Calculated properties

At the MS0 level, orthorhombic Zr₂AuB₂ in Cmmm (remark: doubtful: it includes the strain energy of another functional's geometry) shows an E_f of -0.80 eV atom⁻¹.
According to HSE, trigonal In₃Al₃Sb₂As₄ in P3m1 has a K0 of 60 GPa.
According to HSE06+BSE, K2NiF4-type dicalcium silicate (shear strain of +1.5% between the [001] and [100] directions) has a RI at 589 nm (incl. excitons) of 1.966. In experiments on unstrained Ca2SiO4 (β (larnite), P21/c), the refractive index is 1.715 (at 589 nm).
According to SCAN+rVV10, Li2MgHgF6 in R3 has an effective mass of electrons of 0.61 m_e.
At the GFN1-xTB (tight binding) level, Ga3In2As4Sb in Cm shows a volume per atom of 25.5 A^3/atom.
According to HSE06+D3(BJ), monoclinic GaCl (gallium monochloride) in C2/m has a calculated minimum direct energy gap of 1.321 eV.
At the r2SCAN+D3(BJ)-ATM level, orthorhombic ordered HgSe₀.₂₅S₀.₇₅ in Amm2 shows a volume per atom of 27.9 A^3/atom.
According to HSE, orthorhombic Hf₂TaSn in Cmcm (remark: without LO-TO splitting) has a highest phonon wavenumber at q = 0 (without LO–TO splitting) of 200 1/cm.
At the SOGGA level, tetragonal KLiZnSe₂ in I-4m2 shows a calculated bandgap energy of 1.85 eV.
At the MGGAC level, orthorhombic ordered Mg₀.₂₅Cd₀.₅Hg₀.₂₅Se in Amm2 shows a hole eff. mass (directional harmonic avg.) of 0.370 m_e.
According to r²SCAN, HfZrO4 in I-4m2 (+0.75% biaxial strain in the (001) plane) has a length of lattice vector a of 4.026 Å, a c lattice constant of 10.50 Å, a calculated density of 6.512 g/cm^3, a mean NN distance of 2.073 Å, a minimum first-shell coordination distance d_min of O of 2.067 Å and a maximum first-shell O–neighbour separation r_max of 2.154 Å.
According to r²SCAN, trigonal PtRh₂ in P-3m1 has a calculated density of 15.56 g/cm^3, a mean NN distance of 2.672 Å, a length of lattice vector a of 2.721 Å, a c lattice constant of 6.672 Å and an avg. NN distance at the Rh site (12 neighbors) of 2.713 Å.
At the r2SCAN+SOC level, tetragonal Mo₂Ag₂Cu in I4mm (pressure: 12 GPa) shows a volume per atom of 14.4 A^3/atom.
At the r2SCAN+D3(BJ) level, tetragonal ThNBr (thorium nitride bromide) in P4/nmm (-1% equibiaxial strain in (001)) shows a calculated minimum direct energy gap of 3.079 eV.
At the r2SCAN+D3(BJ) level, triclinic AuSeCl in P-1 (remark: without LO-TO splitting) shows a highest phonon wavenumber at q = 0 (without LO–TO splitting) of 346 1/cm.
According to r²SCAN, rhombohedral Ni₂PtTe₆ in R-3 has a vL (polycrystal) of 2.988 km/s, a polycrystalline shear wave velocity of 1.623 km/s and a Debye temperature from elastic wave velocities of 186.4 K.
According to GGA-PBEsol, trigonal La₃As₂P in P-3m1 (remark: without LO-TO splitting) has a highest phonon wavenumber at q = 0 (without LO–TO splitting) of 245 1/cm.
According to GGA-PBEsol, trigonal Ta₃V₂CN₄ in P3m1 has an elastic constant C33 of 854.9 GPa, an elastic constant C44 of 213.8 GPa, an isotropic Poisson ratio (VRH) of 0.222, a vL (polycrystal) of 7.367 km/s, a polycrystalline shear wave velocity of 4.402 km/s and a Debye temperature from elastic wave velocities of 675.2 K.
According to rVV10, 3R-niobium disulfide (remark: without LO-TO splitting) has a highest phonon wavenumber at q = 0 (without LO–TO splitting) of 369 1/cm. Experiment gives NbS2 (R3m) a highest zone-centre phonon of 450 cm⁻¹ (3-layer polytype, Raman spectroscopy).
At the r²SCAN level, orthorhombic GaAl₃N₃P in Amm2 (pressure: 6 GPa) shows a volume per atom of 12.3 A^3/atom.
According to RPA@r2SCAN, InGeP in Cm (remark: doubtful: it includes the strain energy of another functional's geometry) has an E_f of 0.27 eV atom⁻¹.
According to AM05, rhombohedral ordered Mg₀.₂₅Hg₀.₇₅S₀.₅Se₀.₅ in R3m has a volume per atom of 26.7 A^3/atom.
According to PET-OMat-S (machine-learned potential), trigonal BaBi₂O₆ in P-31m has a min. optical phonon freq. at Γ (imag. as negative) of 77.99 1/cm, a Tr(κL)/3 at 300 K of 3.466 W/(m·K), a lattice contribution to the thermal conductivity normal to the c axis at 300 K of 4.032 W/(m·K), a c-axis κ_lat at 300 K of 2.334 W/(m·K) and a κl,avg (300 K, no isotope scattering) of 3.474 W/(m·K).
At the GGA-PBEsol level, orthorhombic Rb₄PdPtH₄ in Cmmm shows a calculated bandgap energy of 0.97 eV.